Calculated properties

| Compound | Space group | Functional | Remark | Result | experiment |
|---|---|---|---|---|---|
| monoclinic La5Y6Sc | C2/m, #12 | r²SCAN | - | 3d-projected electron count per Sc site in the occupied bands 1.6; occupied Sc 3d band center relative to the Fermi level -0.74 eV | - |
| tetragonal W3RuIr2 | P4/mmm, #123 | r²SCAN | metallic, and in good metals electrons carry most of the heat | ratio of bulk to shear moduli (K/G) 1.90; longitudinal speed of sound 5.54 km s⁻¹; vt 3.08 km s⁻¹; average sound velocity 3.43 km s⁻¹; Debye temperature 416 K; minimum lattice contribution to the thermal conductivity 1.1 W/(m·K) | - |
| C2H10N2O6P2Zn2 | P21/c | r2SCAN+rVV10 | - | average QTAIM atomic volume of N 13.3 Å3; average QTAIM atomic volume of H 5.8 Å3; average QTAIM atomic volume of Zn 11.5 Å3; average QTAIM atomic volume of C 7.7 Å3; average QTAIM atomic volume of P 3.9 Å3; average QTAIM atomic volume of O 17.3 Å3 | - |
| trigonal CaLa2Te3 | P-3m1, #164 | r2SCAN+rVV10 | - | Ca-3d N(EF) per eV per Ca atom 0.22; La-5d N(EF) per eV per La atom 0.92; La-4f N(EF) per eV per La atom 0.21; Te-5s N(EF) per eV per Te atom 0.002; Te-5p N(EF) per eV per Te atom 0.046 | - |
| tetragonal Hf5Mn4Fe | P4/mmm, #123 | r²SCAN | - | net magnetic moment μ 0.00 μ_B/atom | - |
| Y2Pt7Al12 | P-6 | r²SCAN | - | reflectance at 450 nm 48 %; reflectance at 550 nm 51 %; reflectance at 633 nm 54 %; reflectance at 650 nm 55 % | - |
| orthorhombic TiNbNi | Fmmm, #69 | r²SCAN | - | absorption cross section per unit volume of a small sphere in water from 400 to 700 nm 12 μm²/μm³; absorption cross section per unit volume of a small sphere in water from 700 to 1350 nm 3.3 μm²/μm³ | - |
| monoclinic Au13Ga5 | Pm, #6 | r²SCAN | - | theoretical bandgap 0.00 eV | - |
| α-YSF | - | r²SCAN | - | mean Bader charge on yttrium atoms 2.16 e; mean Bader charge on sulfur atoms -1.31 e; mean Bader charge on fluorine atoms -0.85 e | - |
| rhombohedral AuIn2S | R-3m, #166 | r²SCAN | - | absorption cross section per unit volume of a small sphere in water from 400 to 700 nm 18 μm²/μm³; absorption cross section per unit volume of a small sphere in water from 700 to 1350 nm 4.8 μm²/μm³ | - |
| monoclinic CaBi | C2/m, #12 | r2SCAN+rVV10 | - | EFG Vzz (Ca) 1.12 ×10²¹ V/m²; Ca-site field-gradient asymmetry parameter 0.08; Ca quadrupolar coupling magnitude 1.10 MHz; highest NQR transition frequency for Ca 0.236 MHz; EFG Vzz (Bi) 94.7 ×10²¹ V/m²; Bi-site field-gradient asymmetry parameter 0.12 | - |
| trigonal Zr2Cu4GaAl | P-3m1, #164 | r²SCAN | - | Zr-4d N(EF) per eV per Zr atom 0.80; Cu-3d N(EF) per eV per Cu atom 0.11; Ga-4s N(EF) per eV per Ga atom 0.014; Ga-4p N(EF) per eV per Ga atom 0.34; Al-3p N(EF) per eV per Al atom 0.39 | - |
| monoclinic V5Ru2 | C2/m, #12 | r²SCAN | - | C44 88.0 GPa; C55 112 GPa; C66 90.6 GPa; C15 -26.5 GPa; C25 -3.6 GPa; C35 26.1 GPa | - |
| C12H16Cl4N2Pd | C2/m | r2SCAN+rVV10 | - | Cl quadrupolar coupling magnitude 35.1 MHz; highest NQR transition frequency for Cl 17.6 MHz | - |
| 1T-TiSe2 | P-3m1 | HSE | - | theoretical bandgap 0.00 eV | band gap 0.08 eV (1T, normal state (1x1x1), 300 K, ARPES) |
| rhombohedral Ba6PtAu2Zn | R3, #146 | r²SCAN | - | atomic volume 43.9 Å³ per atom | - |
| monoclinic CsMgZnCl5 | C2/c, #15 | r2SCAN+rVV10 | - | atomic volume 27.4 Å³ per atom | - |
| MgW4O12 | P-42m | r2SCAN+U | - | max. atomic-sphere spin moment ms 0.23 μB | - |
| tetragonal Ba5Mg4Ga | P4/mmm, #123 | r²SCAN | - | Ba-5d N(EF) per eV per Ba atom 0.90; Ga-4s N(EF) per eV per Ga atom 0.029; Ga-4p N(EF) per eV per Ga atom 0.82 | - |
| tetragonal K4Ge9O20 | I41/a, #88 | HSE | - | theoretical Eg (direct) 5.19 eV; theoretical Eg (with SOC) 5.17 eV | - |
| LiAuAl | P63/mmc | r²SCAN | - | 5d-projected electron count per Au site in the occupied bands 9.6; occupied Au 5d band center relative to the Fermi level -5.51 eV; 3p-projected electron count per Al site in the occupied bands 2.5; occupied Al 3p band center relative to the Fermi level -3.38 eV | - |
| rhombohedral CsNaAl2Cl8 | R-3, #148 | r2SCAN+rVV10 | - | atomic volume 27.4 Å³ per atom | - |
| orthorhombic ZnFeO(AsO4) | P212121, #19 | r2SCAN+U | - | theoretical volume deformation potential of the minimum direct band gap 0.19 eV; logarithmic volume derivative of the magnetic moment 0.04; modulus of hydrostatic compression 64.4 GPa | - |
| half-Heusler LuNiBi | F-43m | r²SCAN | - | electron effective mass m* 0.56 m_e | - |
| rhombohedral Mn6SbO12 | R-3, #148 | r2SCAN+U | - | theoretical energy gap for the semiconducting spin direction 3.74 eV | - |
| tetragonal Mg3NiPd2 | P4/mmm, #123 | r²SCAN | metallic, and in good metals electrons carry most of the heat | ratio of bulk to shear moduli (K/G) 3.23; longitudinal speed of sound 4.75 km s⁻¹; vt 2.22 km s⁻¹; average sound velocity 2.50 km s⁻¹; Debye temperature 302 K; minimum lattice contribution to the thermal conductivity 0.84 W/(m·K) | - |
| monoclinic SrSi7N10 | Pc, #7 | r2SCAN + spin-orbit coupling | - | magnitude of the valence-band spin splitting 0.00 meV; spin-orbit-induced spin splitting in the conduction band 0.00 meV | - |
| monoclinic C16H12Cl2F2N2 | P21/c, #14 | r2SCAN+rVV10 | - | energy above the convex hull 338 meV/atom; cohesion energy 4.99 eV atom⁻¹; density 1.62 g cm⁻³ | - |
| tetragonal NaLaCo4P4 | P4/mmm, #123 | r²SCAN | - | average QTAIM atomic volume of Na 7.5 Å3; average QTAIM atomic volume of La 21.0 Å3; average QTAIM atomic volume of Co 11.6 Å3; average QTAIM atomic volume of P 17.9 Å3 | - |
| tetragonal La2Co4Ge3Sb | P4mm, #99 | r²SCAN | - | Drude plasma frequency 2.66 eV; root-mean-square Fermi velocity 3.12 ×10⁵ m/s; resistivity–mean free path product (ρλ) 22.7 ×10⁻¹⁶ Ω m²; minimum plasma frequency 2.44 eV; largest intraband plasma frequency 3.04 eV; resistivity scaling figure of merit ρλ for the best axis 18.2 ×10⁻¹⁶ Ω m² | - |
| monoclinic Pb3Cu3(PO4)4 | C2/c, #15 | r²SCAN | - | density-of-states mass of conduction electrons 9.0 m_e; Nc at room temperature 6.8e+20 per cm³; separation between the lowest conduction band and the next one of the same spin 0.00 eV; absolute energy difference between the majority- and minority-spin conduction band edges 0.10 eV; hole eff. mass 6.2 m_e; mdh* 6.5 m_e | - |
| AlSnTaO6 | P-31c | r²SCAN | - | K0 221 GPa | - |